First-principles data

At the GGA-PBEsol level, Ag2Ta8O21 (C2/m) shows a mean atomic volume of 11.2 Å3/atom.
According to GGA-PBEsol, KMgSb (P4/nmm) has a mean atomic volume of 31.0 Å3/atom. Measurements on it find a volume of 31.65 Å³/atom (diffraction).
At the LAK level, diamond-cubic Ge shows a mean atomic volume of 24.3 Å3/atom. In experiments on it, the volume is 22.64 Å³/atom (298 K, diffraction).
According to GGA-PBE, WZ GaAs ((10-10)-plane biaxial strain: +1%) has a mean atomic volume of 24.3 Å3/atom. When unstrained GaAs (F-43m) is measured, the volume is 22.59 Å³/atom (diffraction).